Computed values

HSE predicts that β-arsenic telluride [R-3m] has a computed Eg of 0.52 eV. In experiments on As2Te3 (monoclinic, C2/m), the band gap is 1.0 eV (0 K).

r²SCAN predicts that LaNi2Si2O [I4/mmm] has a computed Eg of 0.00 eV.

r²SCAN predicts that the (001) surface of Li8HgSn11Br32 [C2/m] (remark: may be polar) has a specific surface energy of 0.14 J m-2.

r2SCAN+rVV10 gives TiNF [P4/mmm] an E_form of -2.51 eV atom⁻¹.

r2SCAN+rVV10 gives rhombohedral bismuth indium selenide BiInSe3 [R3m] an E_form of -0.55 eV atom⁻¹.

r²SCAN predicts that trigonal PbHg2Sc3Hf3N5 [P3m1] has a weighted surface energy γ̄ (Wulff shape) of 0.61 J m-2, a largest {hkl} Wulff area fraction of 67 %, a flatness of the Wulff construction of 4, an elongation ratio of the Wulff shape of 1, a Wadell sphericity of the Wulff polyhedron of 0.64 and an E_f of a 5 nm nanoparticle of -1.414 eV atom⁻¹.

r²SCAN predicts that the (114) surface plane of tetragonal LaBiO2Se [I41/amd] has a specific surface energy of 0.64 J m-2.

r²SCAN gives cubic radium hafnium oxide RaHfO3 [Pm-3m] a net magnetic moment μ of 0.00 μ_B/atom.

r²SCAN predicts that orthorhombic titanium tantalum silicide TiTa2Si6 [C222] has a cell volume per atom of 14.3 Å3/atom.

r²SCAN gives the (100) surface plane of cubic zirconium tantalum carbide Zr3TaC4 [Pm-3m] (remark: on the ZrTaC2 side of (100), N next to Ta, H to C) an adsorption energy ΔE_ads of NH3 dissociated into neighboring fragments, calculated with r2SCAN of -0.36 eV.

r²SCAN predicts that cubic rubidium tin oxide Rb2Sn2O3 [I213] has a cell volume per atom of 23.3 Å3/atom. Measurements on Rb2Sn2O3 (R-3m) find a volume of 23.07 Å³/atom (diffraction).

r²SCAN gives monoclinic cesium hafnium nitride Cs2Hf12N15 [C2/m] a computed Eg of 0.00 eV.

r²SCAN predicts that rhombohedral HfTi2HgC2Bi [R3m] has a rigidity modulus of 28 GPa and a Young's modulus of 78 GPa.

G0W0@r2SCAN (with r2SCAN's spin-orbit coupling added) predicts that monoclinic indium gallium oxide In7GaO12 [C2/c] has a computed smallest direct gap from G0W0 with spin-orbit coupling of 2.99 eV and a computed G0W0+SOC direct–fundamental gap difference of 0.04 eV.

r²SCAN predicts that orthorhombic chromium gallium boride CrGaB [Cmcm] has a computed Eg of 0.00 eV.

r²SCAN gives tetragonal intermetallic MnAl2 [I4/mmm] a mean energy for a set of vacant lattice sites of 0.91 eV.